Calculations on Ge₂HgS₂Te (P3̄m1, #164) (under an applied pressure of 3 GPa) with DFT-r2SCAN yield a change in volume of -4.133 %.

Calculations on ordered Ga₀.₆₂₅Al₀.₃₇₅P₀.₁₂₅Sb₀.₈₇₅ (Pmm2, #25) with LAK yield a computed band gap of 0.77 eV.

With DFT-PBEsol, we obtain for ScBN₂ (R3m, #160) an electron effective mass of 1.27 m_e.

Calculations on Nb₃SnS₅Se₃ (P3m1, #156) (under an applied pressure of 2 GPa) with r²SCAN+rVV10 yield a lattice constant a of 3.488 Å, a lattice constant c of 23.38 Å, a density of 5.357 g/cm³, a mean distance to the nearest neighbour of 2.533 Å, a shortest distance from S to its first shell of neighbours of 2.482 Å and a longest distance from S to its first shell of neighbours of 2.494 Å.

With PBEsol+SOC, we obtain for U₂Pd₂Sn (P4/mbm, #127) a density of states within about 0.2 eV of the Fermi level of 2.530 states/eV per atom, a largest spin moment on one atom of 1.585 μB and a largest orbital moment on one atom, in size of 2.303 μB. In the lab, it shows an ordered moment of 2 μB (for U, 10 K, neutron diffraction).

Calculations on Mo2IrNiSi2 (F-43m) (at 8 GPa) with DFT-r2SCAN yield a volume of 14.9 Å³/atom.

Calculations on Cd2Hg4Se3Te3 (P3m1) with DFT-PBEsol yield a lowest optical phonon at the zone centre (negative if imaginary) of 15.67 cm⁻¹.

With DFT-HSE06, we obtain for InAu2Sb (P-1) (remark: doubtful: it includes the strain energy of another functional's geometry) a formation energy of -0.10 eV/atom.

With DFT (LDA), we obtain for C₃H₆O (P2₁/c, #14) (under an applied pressure of 3 GPa) a hole mass (harmonic mean over directions) of 3.864 m_e.

Calculations on Pt₅Cu₇ (Cmmm, #65) (at the lattice parameters of Ni₅Cu₇) with EAM (force field) yield a bulk modulus of 257 GPa.

Calculations on Ta5In2C3 (R-3m) with PET-OMAD-S (machine-learned potential) yield a volume of 14.4 Å³/atom.

With DFT-PBEsol, we obtain for FeNi₃ (I4/mmm, #139) (remark: not the ground state; doubtful) a magnetic moment of 0.00 μB/atom. Experimentally, FeNi3 (Cu3Au type, Pm-3m) has a saturation moment per atom of 1.2 μB (ordered, approximate).

With SOGGA, we obtain for RbInI₄O₁₂ (C2, #5) a computed band gap of 3.26 eV.

Calculations on Ti₂FeIr₂PdZnGa (I2₁2₁2₁, #24) (+2.4% uniaxial deformation along [100]) with DFT-r2SCAN yield a magnetic moment of 0.06 μB/atom.

Calculations on NiLiAs (F4̄3m, #216) with PET-OMat-S (machine-learned potential) yield a volume of 14.3 Å³/atom.

With DFT-PBEsol, we obtain for cubic double perovskite Sr₂CrTaO₆ (moments aligned ferromagnetically) a magnetic moment of 0.30 μB/atom.

With DFT-r2SCAN, we obtain for ordered Hf₀.₇₅Ti₀.₂₅P (P6̄m2, #187) (ordered, space group P6̄m2, 0% unlike pairs) a density of 8.486 g/cm³, a mean distance to the nearest neighbour of 2.552 Å, a lattice constant a of 3.624 Å and a lattice constant c of 24.33 Å.

Calculations on MnCoGe (P63/mmc) with PBEsol+SOC yield a density of states within about 0.2 eV of the Fermi level of 0.764 states/eV per atom, a largest spin moment on one atom of 2.445 μB and a largest orbital moment on one atom, in size of 0.021 μB. As measured, it has an ordered moment of 2.4 μB (hexagonal Ni2In-type, for Mn, NMR).

Calculations on Cs₄RbAuO₂Te (P4/mmm, #123) with DFT-HSE06 (remark: doubtful) yield an electron effective mass of 0.56 m_e.

With DFT-HSE06, we obtain for americium dibromide (P2₁/c, #14) a largest spin moment on one atom of 6.916 μB.

With PET-OMat-S (machine-learned potential), we obtain for Hf₃Co₃Cu₄ (P3m1, #156) a formation energy of 0.29 eV/atom.

Calculations on Sr₂PdGa₃ (P6̄m2, #187) with PET-MAD-S 1.6 (machine-learned potential) yield a shear modulus (Hill average) of 28.97 GPa, a Young's modulus (Hill average) of 73.31 GPa, an elastic constant C11 of 109.6 GPa, an elastic constant C12 of 42.04 GPa, an elastic constant C13 of 29.24 GPa and an elastic constant C33 of 66.65 GPa.

With DFT-PBEsol, we obtain for Ir₂Ga₅ (C2/c, #15) a bulk modulus of 128 GPa.

With rVV10, we obtain for Pd₂MnGa (Fm3̄m, #225) a formation energy of -0.38 eV/atom. Measurements on it find a formation enthalpy of -218 kJ/mol (L21).

Calculations on Ba₂HfO₄ (I4/mmm, #139) with BEEF-vdW yield an elastic constant C33 of 178.2 GPa, an elastic constant C44 of 46.25 GPa, a Poisson's ratio (Hill average) of 0.268, a longitudinal speed of sound in a polycrystal of 5.100 km/s, a transverse speed of sound in a polycrystal of 2.871 km/s and an elastic Debye temperature of 369.2 K.

Calculations on Zr₆In₂N (P4/mmm, #123) (at the lattice parameters of Ti₆In₂N) with DFT-PBEsol yield a computed band gap of 0.00 eV.

With DFT (LDA), we obtain for TiVPb₂S₈ (P3̄m1, #164) (at the lattice parameters of TiVSn₂S₈) a density of states within about 0.4 eV of the Fermi level of 0.418 states/eV per atom, a spin polarisation near the Fermi level of 35.27 % and a largest spin moment on one atom of 1.018 μB.

With PET-MAD-S 1.6 (machine-learned potential), we obtain for Au5Ge (C2/m) (remark: doubtful; without LO-TO splitting) a highest zone-center phonon of 127 cm-1.

Calculations on Hf4PtPd (P4/mmm) (-0.75% biaxial strain in the (001) plane) with DFT-r2SCAN yield a density of states within about 0.2 eV of the Fermi level of 0.544 states/eV per atom, an energy relative to the unstrained cell of 1.243 meV/atom and a mean in-plane stress, positive in tension of -1.355 GPa.

With LAK, we obtain for Pb₃ZrSn₂O₉ (Cm, #8) (remark: doubtful) a hole mass (harmonic mean over directions) of 1.020 m_e.

With DFT-HSE06, we obtain for Ir₃Co₄ (R3m, #160) (-2% uniaxial deformation along [11̄00]) a density of states within about 0.2 eV of the Fermi level of 0.420 states/eV per atom, a spin polarisation near the Fermi level of -1.43 % and a largest spin moment on one atom of 2.236 μB.

With r²SCAN+D3(BJ), we obtain for TaTi₂Se₄Te₂ (P3m1, #156) (-1% (0001) biaxial strain) an energy relative to the unstrained cell of 2.719 meV/atom and a mean in-plane stress, positive in tension of -1.594 GPa.